DFT results

| crystal | symmetry | case | functional | remark | result | measured |
|---|---|---|---|---|---|---|
| LaZnSbN | R3m | - | SOGGA | - | ΔEf -0.7 eV/atom | - |
| Cd3S2Te | I-4m2 | - | DFT (r2SCAN) | - | min. optical phonon freq. at Γ (imag. as negative) 38.30 1/cm; κl,avg (300 K) 4.883 W m⁻¹ K⁻¹; 300 K lattice thermal conductivity (LTC) transverse to the c axis 5.591 W m⁻¹ K⁻¹; average κL at room temperature (isotopically pure) 4.985 W m⁻¹ K⁻¹ | - |
| ordered Ta0.25Nb0.75Pd2 | C2/m | - | revTPSS | doubtful: it includes the strain energy of another functional's geometry | ΔEf -0.5 eV/atom | - |
| ordered CdSn0.5Si0.5As2 | I-42m | +1.2% [100] uniaxial strain | DFT (r2SCAN) | - | volume 26 Å³ per atom | - |
| CaRhO6I | P312 | - | RS-DDH | - | theoretical direct gap Eg,dir 4.045 eV | - |
| hcp Au | - | - | SevenNet-0 (machine-learned potential) | without LO-TO splitting | highest phonon wavenumber at q = 0 (without LO–TO splitting) 110 1/cm | - |
| PbSi4C5 | I-4m2 | - | DFT (r2SCAN) | - | electron effective mass 0.32 m0 | - |
| CoSnO2 | P63/mmc | in the CrSnO2 lattice | LDA+SOC | - | density of states N(E) averaged over approximately EF ± 0.2 eV 0.263 states/eV per atom | - |
| LaNaOSe | P4/nmm | in the LaAgOSe lattice | MS1 | - | theoretical electronic band gap 3.5 eV | - |
| ScNi5 | F-43m | (111) plane strained biaxially by +1.6% | hybrid DFT (HSE06) | - | density of states N(E) averaged over approximately EF ± 0.2 eV 0.737 states/eV per atom; energy relative to the unstrained structure 5.299 meV per atom; mean in-plane stress (negative in compression) 4.428 GPa | - |
| Zn2F3I | Cm | - | r2SCAN+D3(BJ) | - | ΔEf -1.9 eV/atom | - |
| Ta8Al | I4/mmm | - | DFT (PBEsol) | - | density of states N(E) averaged over approximately EF ± 0.2 eV 1.050 states/eV per atom | - |
| PbGe7 | P-4m2 | - | MACE-MPA-0 (machine-learned potential) | - | ΔEf 0.1 eV/atom | - |
| Ti2AlN | P63/mmc | +2.25% shear strain between [0001] and [11-20] | DFT (PBEsol) | - | density of states N(E) averaged over approximately EF ± 0.2 eV 0.456 states/eV per atom; energy relative to the unstrained structure 2.746 meV per atom; stress in shear 3.046 GPa | - |
| CdGaSbTe | R3m | - | r2SCAN+D3(BJ)-ATM | - | theoretical electronic band gap 0.3 eV | - |
| Ir4PdPt3 | I4/mmm | - | DFT (r2SCAN) | - | volume 15 Å³ per atom | - |
| ordered HfS1.5Se0.5 | Pm | - | r2SCAN+rVV10+SOC | - | theoretical direct gap Eg,dir 1.254 eV | - |
| YScCu2 | Fm-3m | - | vdW-DF3-opt2 | without LO-TO splitting | highest phonon wavenumber at q = 0 (without LO–TO splitting) 200 1/cm | - |
| BrCl | Cmcm | -1% biaxial strain in the (100) plane | PBE0 | - | theoretical direct gap Eg,dir 4.110 eV | - |
| HfNi3 | Pm-3m | - | SOGGA | doubtful: the average over energy may be far from the value at the Fermi level itself, and can even change the other way | density of states N(E) averaged over approximately EF ± 0.2 eV 0.502 states/eV per atom | - |
| Sn4Pb | I4/m | - | hybrid DFT (HSE06) | - | min. optical phonon freq. at Γ (imag. as negative) 52.49 1/cm | - |
| Cd4TeO3 | P-43m | - | DFT (r2SCAN) | - | highest zone-center phonon frequency of the computed cell 384.2 1/cm; mixing energy relative to CdTe and CdO in the F-43m structure 156.1 meV per atom | - |
| Ta3Fe | P4/mmm | - | hybrid DFT (HSE06) | - | min. optical phonon freq. at Γ (imag. as negative) 105.3 1/cm | - |
| h-BN | P63/mmc | -0.75% [1-100] uniaxial strain | DFT (LDA) | - | min. optical phonon freq. at Γ (imag. as negative) 37.46 1/cm | - |
| Al6AsSb5 | P3m1 | - | DFT (r2SCAN) | - | ΔEf -0.3 eV/atom | - |
| Cr2TiNbHf2N6 | C2 | - | hybrid DFT (HSE06) | - | highest zone-center phonon frequency of the computed cell 678.7 1/cm; highest spin moment of any atom 3.070 μB | - |
| Sc2Ru3Sn | Cmmm | - | r2SCAN+SOC | - | theoretical electronic band gap 0.0 eV | - |
| 2H-TaS2 | - | +3% [1-100] uniaxial strain | HSE06+D3(BJ) | - | volume 18 Å³ per atom | unstrained TaS2 (P63/mmc): volume 19.18 Å³/atom (diffraction) |
| Rb2PbZnF6 | Fm-3m | P = 5 GPa | HSE06+BSE | - | electron–hole binding energy of the lowest direct excitonic state 1.097 eV; lowest bright exciton energy 5.232 eV; BSE refractive index at 589 nm 1.722 | - |
| Co2Pd5Pt | I4/mmm | - | PBEsol+DMFT | - | maximum dynamically screened moment of a d shell in the paramagnetic state 1.884 μB; instantaneous d-shell moment (maximum over sites) 1.995 μB | - |
| hexagonal ZnTe | P63mc | - | GLLB-SC | - | theoretical direct gap Eg,dir 1.988 eV | ZnTe (P63mc): band gap 2.3 eV (nanostructure, micro-photoluminescence of single nanowires at room temperature) |
| Ba4Hf3O10 | I4/mmm | - | PET-OMat-S (machine-learned potential) | - | min. optical phonon freq. at Γ (imag. as negative) 51.49 1/cm | - |